First-principles data

## rhombohedral LiAgTeBr$_6$ (R3, no. 146)
PET-MAD-S 1.6+D3(BJ) (machine-learned potential) results
formation energy: -0.92 eV/atom

## KVOBr3Cl (P1), +1.5% biaxial strain in the (001) plane
GGA-PBEsol results
remark: without LO-TO splitting
highest zone-center phonon frequency: 966 cm-1

## tetragonal Sc$_2$N (I4$_1$/amd, no. 141)
r²SCAN results
formation energy: -1.42 eV/atom

## NaCl-type magnesium selenide
MACE-MPA-0+D3(BJ) (machine-learned potential) results
energy relative to the zinc blende structure: -76.43 meV/atom

## Ga2AlN3 (P3m1), +3% uniaxial strain along [0001]
HSE06+BSE results
refractive index at 589 nm with excitons: 2.358

## AlB2-type HfB2 (P6/mmm), +1.5% uniaxial strain along [11-20]
PET-OMAD-S (machine-learned potential) results
volume: 9.9 Å³/atom
measured: unstrained HfB2 (P6/mmm): volume 9.90 Å³/atom (diffraction)

## monoclinic MgYCuAsP (Cm, no. 8)
HSE results
volume: 19.9 Å³/atom

## monoclinic ScAsSe$_3$ (P2$_1$/m, no. 11)
PET-OMAD-S+D3(BJ) (machine-learned potential) results
remark: doubtful
mean lattice thermal conductivity at 300 K: 2.424 W/(m K)
mean lattice thermal conductivity at 300 K with a single isotope of each element: 2.437 W/(m K)